Calculated properties

Formula  Symmetry  Case  Method  Cell volume per atom [Å³/atom]  measured
Cu2Lu2PbS6Sr  Amm2  uniaxial [100] strain of -1.5%  DFT (r2SCAN)  20.8  -
Ba2O9SrTi3  Amm2  (010) biaxial strain, ε = -4.5%  DFT (PBEsol)  11.7  -
stannite Cu2HgSe4Sn  -  (001) biaxial strain, ε = +2.4%  DFT (PBEsol)  24.6  unstrained Cu2HgSe4Sn (I-42m): volume 24.25 Å³/atom (diffraction)
C6H12  P2_1/c  under 2 GPa  HSE06+D3  6.6  C6H12 (P21/c) at ambient pressure: volume 8.02 Å³/atom (110 K, diffraction)
Ag2GeSe2Te2Zn  P1  -  PET-MAD-S 1.6 (machine-learned potential)  28.1  -
AlInO6W  P-31c  -  PET-MAD-S 1.6 (machine-learned potential)  11.0  -
Au9Bi2In3Sb  R3  under 4 GPa  DFT (PBEsol)  21.3  -
RuScZn5  P4/mmm  (001) biaxial strain, ε = +2.4%  r2SCAN+D3(BJ)-ATM  16.6  -